Calculated properties

r²SCAN gives La<sub>3</sub>Pd<sub>4</sub>Zn<sub>4</sub> (100) in Immm (outermost layer La<sub>3</sub>Pd<sub>4</sub>Zn<sub>4</sub>, subsurface La<sub>3</sub>Pd<sub>4</sub>Zn<sub>4</sub>) a Pd surface-atom displacement along the outward normal, referenced to the slab center of -0.11 angstrom and a Zn surface-atom displacement along the outward normal, referenced to the slab center of -0.02 angstrom.

r²SCAN+rVV10 with HSE06 band edges predicts that S<sub>Cd</sub> in Cd<sub>4</sub>SeS<sub>3</sub> in R3m (3a site (0, 0, 0.5), most favorable growth conditions for the defect) (remark: further charges may be stable) has a defect formation energy E^f for a mid-gap Fermi level of 2.27 eV.

r²SCAN+rVV10 gives Cs<sub>4</sub>TlSbCl<sub>12</sub> (101) in I4<sub>1</sub>/amd (outermost layer half a plane of Cs<sub>2</sub>Cl<sub>2</sub>, subsurface TlCl<sub>4</sub>) a γ<sub>surf</sub> of 0.31 J m-2.

Experimentally, Fe3Ge (Pm-3m) has a net moment of 1.65 μB/atom (by magnetisation measurements). r²SCAN gives Fe3Ge in Pm-3m a total magnetic moment per atom of 1.95 μB per atom.

r²SCAN+rVV10 predicts that NiPS<sub>4</sub> in C2/m has an energy cost of exfoliation per unit area (ΔE<sub>exf</sub>) of 20.1 meV Å⁻², an exfoliation energy E<sub>exf</sub> of 61 meV atom⁻¹, a N(E<sub>F</sub>) of the monolayer of 0.29 per eV per atom, a monolayer band overlap of 0.40 eV and a work function of the layer of 5.29 eV.

r²SCAN with HSE06 band edges predicts that O<sub>P</sub> in alpha-cadmium diphosphide (4a site (0.01, 0.73, 0.15), most favorable growth conditions for the defect) has a formation energy in the +1 charge state with the Fermi level at the valence band maximum of 1.37 eV, a formation energy in the 0 charge state with the Fermi level at the valence band maximum of 2.38 eV and a formation energy in the -1 charge state with the Fermi level at the valence band maximum of 3.40 eV.

r²SCAN gives Sc<sub>3</sub>SnB (111) in Pm-3m (outermost layer Sc<sub>3</sub>Sn, subsurface B) a WF of 3.42 eV.

HSE gives the (001) surface of SmTiO3 in Pnma (ending in 2 O over O, from the bulk band edges) (remark: 4f levels left out) a CBM depth below vacuum of 1.60 eV.